Within r2SCAN+U, Li2MnFe(BO3)2 (space group Cc) is found to have a largest spin moment within a sphere of 4.12 μB and a best other order less best altermagnet of -4.4 meV per magnetic atom.

Mn2FeReO6 (space group P21/c) was studied in r2SCAN+U, where its largest spin moment within a sphere equals 4.14 μB, its mean spin splitting in the top 1 eV of filled states equals 0.072 eV, its mean spin splitting in the bottom 1 eV of empty states equals 0.045 eV and its best other order less best altermagnet equals 2.8 meV per magnetic atom. Experimentally, it has an ordered moment of 4.86 μB (for Fe, 1.5 K, neutron powder diffraction).

V8CrMn2 (space group C2/m) was studied in r2SCAN, where its largest spin moment within a sphere equals 2.45 μB.

La3Al2Ge2 (space group Immm) was studied in r2SCAN, where its largest spin moment within a sphere equals 0.20 μB.

Within r2SCAN, NbMn3Pt12 (space group P4/mmm) is found to have a largest spin moment within a sphere of 4.14 μB.

Cs2Sr2NpS6 (space group C2/m) was studied in r2SCAN+rVV10, where its largest spin moment within a sphere equals 1.68 μB.

Within r2SCAN, La3FeGa5 (space group P-62m) is found to have a largest spin moment within a sphere of 2.75 μB.

K2CuP2O7 (space group P-421m) was studied in r2SCAN+U, where its largest spin moment within a sphere equals 0.73 μB, its mean spin splitting in the top 1 eV of filled states equals 0.004 eV, its mean spin splitting in the bottom 1 eV of empty states equals 0.00 eV and its best other order less best altermagnet equals 0.0 meV per magnetic atom.